First-principles data

With r²SCAN, we obtain for FeCoB2 (P21/c) a D(E) averaged from about 0.4 eV below to about 0.4 eV above E_F of 0.507 states/eV per atom, a near-E_F spin polarization of -47.65 % and a max. atomic spin moment m_s of 1.395 μ_B.
Calculations on the hexagonal magnesium indium arsenide MgIn₂As₂(112̄0) surface (P6₃/mmc) (8.1 Å film) with PET-OMat-S (machine-learned potential) yield a surface energy σ of 0.46 J/m^2.
With r²SCAN, we obtain for the point defect Au_{Zn} in B2 YbZn (1 in 16) (remark: doubtful) an average distance from the dopant site to its 8 nearest neighbors of 3.056 Å and a change in cell volume per atom of 0.068 %.
With r²SCAN, we obtain for rhombohedral La₈As₅S₃ (R3̄m) a D(E) averaged from about 0.4 eV below to about 0.4 eV above E_F of 0.342 states/eV per atom, a Voigt–Reuss–Hill shear modulus of 44.19 GPa, an E_VRH of 110.5 GPa, a single-crystal elastic constant C11 of 130.2 GPa, a single-crystal elastic constant C12 of 39.64 GPa and a single-crystal elastic constant C13 of 53.11 GPa.
Calculations on the monoclinic cesium thallium fluoride CsTlF₂(001) surface (C2/m) (10.8 Å film) with SevenNet-l3i5+D3(BJ) (machine-learned potential) yield a surface energy σ of 0.43 J/m^2.
With PBEsol, we obtain for a neutral Zr vacancy in ZrGaAl2 (P4/mmm) (32-atom cell, from the pure elements) (remark: doubtful) an E_f of 1.59 eV.
With r²SCAN+D3(BJ), we obtain for TiMoSe4 (C2/m) a calculated VBM–CBM gap of 0.00 eV.
Calculations on monoclinic intermetallic SrSn₄ (C2/c) with r²SCAN yield a D(E) averaged from about 0.4 eV below to about 0.4 eV above E_F of 0.449 states/eV per atom.
Calculations on nadorite (PbSbO₂Cl) with LDA yield a volume per atom of 17.8 A^3/atom. When PbSbO2Cl (Cmcm) is measured, the volume is 18.69 Å³/atom (diffraction).
With PBEsol, we obtain for the rhombohedral intermetallic Be₆NiZn(112̄0) surface (R3̄m) (3.7 Å film) a surface energy σ of 1.83 J/m^2.
Calculations on TaSiP (P4/nmm) with PET-OMat-S (machine-learned potential) yield a ΔH_f of -0.62 eV atom⁻¹.
With HSEsol, we obtain for the rhombohedral In₃Al₂N₄As(112̄0) surface (R3m) (5.3 Å film) (remark: doubtful: it includes the strain energy of another functional's geometry) a surface energy σ of 1.19 J/m^2.
Calculations on the orthorhombic yttrium tantalum nitride YTaN₂(010) surface (Pnma) (6.4 Å film) with HSE12s+SOC yield a D(E) averaged from about 0.2 eV below to about 0.2 eV above E_F of 0.396 states/eV per atom.
With HSE06, we obtain for the trigonal intermetallic Ru₂CoNi₃(112̄0) surface (P3m1) (7.8 Å film) a D(E) averaged from about 0.2 eV below to about 0.2 eV above E_F of 0.366 states/eV per atom, a near-E_F spin polarization of 16.30 % and a max. atomic spin moment m_s of 2.204 μ_B.
Calculations on the neutral point defect V_{Sb} in tetragonal In₃SbSe₂ (I4/mmm) (30-atom cell) with LDA yield a D(E) averaged from about 0.4 eV below to about 0.4 eV above E_F of 0.309 states/eV per atom.
Calculations on Ir substituting for Co (3-fold site) in Co5B2Si (Fmmm) (1 in 20) with PBEsol yield a D(E) averaged from about 0.4 eV below to about 0.4 eV above E_F of 0.962 states/eV per atom, a near-E_F spin polarization of -24.49 %, a total spin magnetic moment of the cell of 7.345 μ_B and a max. atomic spin moment m_s of 0.630 μ_B.
With r²SCAN, we obtain for the monoclinic intermetallic MgZr₂(101̄1) surface (C2/m) (10.9 Å film) a work function Φ of 3.79 eV.
With r²SCAN, we obtain for monoclinic iron rhodium sulfide FeRhS₄ (P2₁/c) a D(E) averaged from about 0.4 eV below to about 0.4 eV above E_F of 0.634 states/eV per atom.
Calculations on the point defect Nb_{Ge} in tetragonal GeS₂ (I4̄2d) (1 in 10) with r²SCAN+rVV10 yield a total spin magnetic moment of the cell of 1 μ_B and a max. atomic spin moment m_s of 0.536 μ_B.
Calculations on TaNbSnTe6 (Cm) with rSCAN (remark: doubtful: it includes the strain energy of another functional's geometry) yield a ΔH_f of -0.37 eV atom⁻¹.
With HSE06, we obtain for the point defect N_{O} (2-fold site) in tetragonal titanium oxide TiO₂ (I4/m) (1 in 24) a calculated widest band gap in the vicinity of the Fermi level of 2.124 eV, a calculated highest occupied to lowest unoccupied eigenvalue gap of 2.124 eV, a total spin magnetic moment of the cell of 1 μ_B and a max. atomic spin moment m_s of 0.575 μ_B. In the lab, undoped TiO2 (anatase, I41/amd) shows a band gap of 3.2 eV.
With r²SCAN, we obtain for Ga substituting for Sn (site 4 of 4) in SrMg2Sn4 (P-1) (1 in 16) a D(E) averaged from about 0.4 eV below to about 0.4 eV above E_F of 0.357 states/eV per atom.
With PBEsol, we obtain for a neutral Zn interstitial in Ca3Zn (Cmcm) (24-atom cell) a D(E) averaged from about 0.4 eV below to about 0.4 eV above E_F of 1.015 states/eV per atom.
With r²SCAN, we obtain for KHg4Bi3 (P4/mmm) a volume per atom of 32.6 A^3/atom.
Calculations on the point defect Ga_{In} (site 2 of 4) in trigonal In₄N₃P (P3m1) (1 in 16) with r²SCAN yield a lattice parameter along the a axis of 3.649 Å, a unit-cell parameter c of 12.13 Å, an average distance from the dopant site to its 3 nearest neighbors of 2.043 Å and a change in cell volume per atom of -1.682 %.
Calculations on Sn substituting for Zr (site 1 of 2) in BaSr3Zr4O12 (Pm) (1 in 8) with r²SCAN yield a lattice parameter along the a axis of 5.835 Å, a b lattice parameter of 8.245 Å, a unit-cell parameter c of 5.849 Å, an average distance from the dopant site to its 6 nearest neighbors of 2.075 Å and a change in cell volume per atom of -0.546 %.
With PET-OMat-S+D3(BJ) (machine-learned potential), we obtain for the neutral point defect Cuᵢ in orthorhombic In₅Ga₃P₆Sb₂ (Fmm2) (32-atom cell, from the pure elements) an E_f of 1.35 eV.
With HISS, we obtain for the point defect Se_{S} (site 2 of 3) in a sheet of ordered WS₁.₅Te₀.₅ (8.33% Se) (remark: doubtful) an electron affinity χ of 4.22 eV.
With LDA, we obtain for a neutral Cu interstitial in BaCu2O3 (Cmmm) (36-atom cell, from the pure elements) (remark: doubtful: it includes the strain energy of another functional's geometry) an E_f of 0.39 eV.
With r²SCANh, we obtain for M-type GdTaO₄ (C2/c) a calculated widest band gap in the vicinity of the Fermi level of 5.329 eV, a calculated highest occupied to lowest unoccupied eigenvalue gap of 5.329 eV and a max. atomic spin moment m_s of 6.942 μ_B.
With WC, we obtain for NaCu3ZrTe2S2 (Cmm2) (remark: doubtful: it includes the strain energy of another functional's geometry) a ΔH_f of -0.62 eV atom⁻¹.
Calculations on orthorhombic calcium magnesium sulfide Ca₂MgS₃ (Immm) with DSH yield a calculated VBM–CBM gap of 4.33 eV.